DFT results

With PET-OMAD-S (machine-learned potential), we obtain for Sn4Ge7Si (P3m1) a polycrystalline shear modulus in the Voigt-Reuss-Hill approximation of 24.51 GPa, a Hill Young's modulus E_H of 63.79 GPa, a second-order elastic constant C11 of 86.34 GPa, a second-order elastic constant C12 of 36.48 GPa, a second-order elastic constant C13 of 32.07 GPa and a second-order elastic constant C33 of 109.3 GPa.

With PBE, we obtain for Pb3HfZr2O9 (P4/mmm) (at 10 GPa) a cell volume per atom of 14 Å^3/atom.

Experimentally, AlAs (sphalerite, F-43m) has a Debye temperature of 417 K. With LDA, we obtain for wurtzite aluminum arsenide (P6_3mc) a θ_D from the mean sound velocity of 381.2 K.

Experimentally, unstrained MoN (phase not stated) has a band gap of 0 eV (a metal, no gap). Calculations on NiAs-type MoN (P63/mmc) (+0.75% biaxial strain in the (0001) plane) with LDA yield a calculated energy band gap of 0.0 eV.

With PBE+U, we obtain for Ba2MnTl2O6 (I4/mmm) a calculated lowest unoccupied minus highest occupied band energy on the Brillouin-zone sampling grid (can exceed the band gap, 0 if smaller than 0.1 eV) of 0.00 eV.

Calculations on Ni3Sb (P6_3/mmc) with LDA (remark: without LO-TO splitting) yield an ω_max(Γ) of 276 cm-1.

Calculations on ordered Cd0.25Zn0.75O (R3m) (-0.75% (0001) biaxial strain) with PBEsol yield a unit-cell parameter a of 3.261 Å, a unit cell dimension c of 33.15 Å, a ρ_calc of 6.080 g/cm^3, an avg. NN distance r_NN of 1.982 Å, a minimum first-shell distance around O of 1.935 Å and a longest O bond length in the first coordination shell of 2.191 Å.

Calculations on ordered GeS0.4Se0.6 (R-3m) with PBE yield a unit-cell parameter a of 3.941 Å, a unit cell dimension c of 48.23 Å, a ρ_calc of 5.101 g/cm^3 and an avg. NN distance r_NN of 2.771 Å.

Calculations on indium phosphide (under uniaxial strain of -3% in the [110] direction, other dimensions fixed) with PET-OMat-S (machine-learned potential) yield a strain-induced change in total energy of 8.186 meV atom⁻¹ and a σ_uniaxial (tensile > 0) of -3.380 GPa.

Calculations on Li8S3O (Pm-3m) (+2.25% biaxial strain in the (001) plane) with GW (G₀W₀@PBEsol) yield a calculated energy band gap of 4.6 eV.

Experimentally, Mo (Im-3m) has a density of 10220 kg/m³ (>99% pure). Calculations on hexagonal close-packed molybdenum with PBEsol yield a ρ_calc of 10.19 g/cm^3, an avg. NN distance r_NN of 2.733 Å, a unit-cell parameter a of 2.733 Å, a unit cell dimension c of 4.833 Å and a shortest interatomic distance involving Mo of 2.733 Å.

Calculations on WSe3 (Pm-3m) with GFN1-xTB (tight binding) yield a cell volume per atom of 29 Å^3/atom.

With PET-MAD-S 1.6 (machine-learned potential), we obtain for InBAsSb (Pmm2) (remark: doubtful: it relaxed to a cell whose proportions differ from the given one's by over 8%) a cell volume per atom of 23 Å^3/atom.

Experimentally, MgTe (F-43m) has a band gap of 3.5 eV (quoted in the Experimental column of Table 1). With r2SCANh, we obtain for B3 magnesium telluride a calculated energy band gap of 3.6 eV.

Calculations on FePtNi6 (P4/mmm) with MACE-MPA-0 (machine-learned potential) (remark: without LO-TO splitting) yield an ω_max(Γ) of 249 cm-1.

Calculations on an ultrathin sheet of copper(II) fluoride (ε_biax = -1.2% in plane) with rSCAN yield a net magnetization of 0.3 μB/atom.

Calculations on BiSbO2Se2 (Cmmm) with RPBE (remark: doubtful: it includes the strain energy of another functional's geometry) yield a ΔH_f of -0.4 eV/atom.

With LAK, we obtain for Ca2AuN (Fm-3m) (at 7.5 GPa) a calculated energy band gap of 0.6 eV.

Calculations on WGeSi (I4mm) (+1.5% biaxial strain in the (001) plane) with SevenNet-l3i5 (machine-learned potential) (remark: without LO-TO splitting) yield an ω_max(Γ) of 400 cm-1.

With PBEsol, we obtain for Al4PAs2Sb (Pmm2) (+0.8% uniaxial strain along [100]) (remark: doubtful) an ε_∞ (isotropic average) of 10.13.

With RPBE+D3, we obtain for BeCe2As2Te (P-6m2) (P = 1.5 GPa) a net magnetization of 0.3 μB/atom.

Calculations on Sr2CrAlO5 (Ima2) with PBE+U yield a cell volume per atom of 13 Å^3/atom.

With PBEsol, we obtain for BaSrHf2O6 (Fm-3m) (remark: doubtful) a ΔH_f of -3.4 eV/atom.

With PET-OMat-S (machine-learned potential), we obtain for ZrTa2WC4 (Cmmm) (+3% (010) biaxial strain, out-of-plane dimension fixed) a strain-induced change in total energy of 44.22 meV atom⁻¹ and an avg. in-plane stress (+ = tension) of 19.01 GPa.